compound & symmetry & system & theory & remark & result & observed \\
\hline
elemental iron (Fe) & Fm-3m, #225 & - & LDA & doubtful & density of states N(E) averaged over approximately E_F ± 0.2 eV 1.605 states/eV per atom; ⟨v_F⟩ 3.806 10⁵ m/s & - \\
LuMn6Sn4Ge2 & P6/mmm, #191 & - & optB86b-vdW & - & density of states N(E) averaged over approximately E_F ± 0.4 eV 0.595 states/eV per atom; spin polarization ratio near the Fermi energy -9.97 %; largest local magnetic moment (spin contribution) 2.155 μB & - \\
ordered Co2Ti0.5Zr0.5Si2 & C2/m, #12 & - & PBEsol & - & mean distance between the titanium site and the 16 closest atoms 2.919 angstrom & - \\
TiNbAlC & P-3m1, #164 & under biaxial strain of -0.75% in the (0001) plane & PBE & - & cell parameter a 3.069 angstrom; c 13.93 angstrom; crystallographic density D_x 5.256 g/cc; nearest-neighbor distance averaged over all atoms 2.327 angstrom; shortest bond length from Nb to its first coordination sphere 2.171 angstrom; maximum distance from Nb to its first-shell neighbors 2.171 angstrom & - \\
HfTiO4 & P21 & - & PBEsol & - & ΔH_f -3.4 eV/atom & HfTiO4 (orthorhombic alpha-PbO2 type, disordered, Pbcn): formation enthalpy = -2034 kJ/mol, or -3.513 eV/atom (powder, 298 K, oxide-melt solution calorimetry with tabulated oxide enthalpies) \\
rutile hafnium(IV) oxide & P4_2/mnm, #136 & - & PBE & - & calculated band gap 3.9 eV & HfO2 (phase not stated): band gap = 5.8 eV \\
Mg2ZnO3 & P-6m2, #187 & under biaxial strain of -0.5% in the (0001) plane & rigid-ion Morse (force field) & - & strain energy E_s 0.485 meV per atom; average of the two in-plane principal stresses (tension taken as positive) -1.417 GPa & - \\
Ca2CdGeO5 & Pmm2, #25 & - & r2SCAN & - & crystallographic density D_x 3.190 g/cc; nearest-neighbor distance averaged over all atoms 1.975 angstrom; cell parameter a 3.262 angstrom; b 9.059 angstrom; c 6.081 angstrom; mean distance between the calcium site and the 7 closest atoms 2.556 angstrom & - \\
VZrCN & R3m & - & PET-OMAD-S (machine-learned potential) & - & second-order elastic constant C44 178.1 GPa; Poisson's ratio from the Hill-averaged bulk and shear moduli 0.245; v_L (polycrystal) 8.266 km/s; speed of sound (shear waves, polycrystal) 4.805 km/s; elastic Debye temperature θ_D 728.2 K & - \\
tungsten(IV) sulfide (WS2) & - & two-dimensional crystal & rSCAN & - & EA 4.1 eV & - \\
cotunnite (plumbous chloride) & Pnma, #62 & -1.6% [100] uniaxial strain & PBEsol & - & maximum distance from Cl to its first-shell neighbors 3.058 angstrom; ⟨ε_⊥⟩ 0.478 % & - \\
Sn6BiAs3 & R-3m, #166 & - & PET-OMat-S (machine-learned potential) & without LO-TO splitting & highest phonon wavenumber at q = 0 (without LO–TO splitting) 114 cm^-1 & - \\
zinc tin nitride (ZnSnN2) & P-6m2, #187 & - & LDA (VWN) & - & density of states N(E) averaged over approximately E_F ± 0.2 eV 0.267 states/eV per atom & - \\
Mg2PtO4 & Imma, #74 & -2.25% [001] uniaxial strain & PET-MAD-S 1.6 (machine-learned potential) & - & strain energy E_s 1.586 meV per atom; uniaxial stress (tension positive) -1.909 GPa & - \\
caesium manganese chloride (CsMnCl3) & R-3m, #166 & - & LDA & not the ground state & total magnetic moment per atom 1.0 Bohr magnetons per atom & - \\
ordered InGa0.5Al0.5S3 & R3, #146 & pressure: 2 GPa & PBE & - & V/N 20 A^3/atom & - \\
AlNi & R-3m, #166 & - & PBE & - & density of states N(E) averaged over approximately E_F ± 0.2 eV 0.406 states/eV per atom; ⟨v_F⟩ 6.276 10⁵ m/s & - \\
tin(IV) oxide (SnO2) & P3_221, #154 & - & HSE06@PBE & - & calculated band gap 3.4 eV & SnO2 (rutile, P42/mnm): band gap = 3.5 eV \\
ordered W0.5Mo0.5Te2 & P-6m2, #187 & under biaxial strain of +0.5% in the (0001) plane & GW (G0W0@PBE) & - & calculated band gap 1.0 eV & - \\
ordered In0.8Al0.2P0.4Sb0.6 & R3m, #160 & - & r2SCAN & - & ΔH_f -0.3 eV/atom & - \\
ordered Cd0.75Zn0.25S0.25Se0.75 & Cm, #8 & under biaxial strain of +3% in the (001) plane & PBEsol & - & V/N 26 A^3/atom & - \\
fluorite-type mercury difluoride & - & pressure: 2.5 GPa & PBE+D3(BJ) & - & effective mass of electrons 0.28 m₀ & - \\
Sr2PdO3 & Immm & +1.5% biaxial strain in the (100) plane, other dimensions held & HSE06@PBE & - & calculated band gap 1.8 eV & - \\
Li2AgGe & Fm-3m, #225 & - & LDA & - & ΔH_f -0.3 eV/atom & - \\
ordered YSc0.5In1.5N3 & C2, #5 & +2.4% strain along the [001] axis, no transverse cell relaxation & PBEsol & - & effective mass of electrons 0.16 m₀ & - \\
ordered In0.25Ga0.75Te & P3m1, #156 & +1.5% [1-100] uniaxial strain & LDA & - & calculated band gap 0.0 eV & - \\
zinc-blende gallium monophosphide & F-43m, #216 & +2% strain along the [110] axis, no transverse cell relaxation & PBE+D3 & - & minimum optical phonon frequency ω_min at the Γ point (imaginary modes negative) 338.4 cm^-1 & - \\
Au3InSb & P2/m, #10 & - & PBEsol & - & crystallographic density D_x 12.74 g/cc; nearest-neighbor distance averaged over all atoms 2.773 angstrom; cell parameter a 5.882 angstrom; b 4.800 angstrom; c 7.644 angstrom; angle β between the conventional lattice vectors a and c 92.15 deg & - \\
tellurium(II) bromide (TeBr2) & P4_2/mnm, #136 & - & r2SCAN+D3(BJ) & - & ΔH_f -0.3 eV/atom & - \\
ordered In0.25Ga0.75Se & P3m1, #156 & - & PET-MAD-S 1.6+D3(BJ) (machine-learned potential) & - & bulk modulus 32 GPa & - \\
LiInTe2 & R3m & - & rev-vdW-DF2 & - & V/N 33 A^3/atom & - \\
ZrSi2O6 & C2, #5 & in the GeSi2O6 lattice & PBE & - & effective mass of electrons 0.64 m₀ & - \\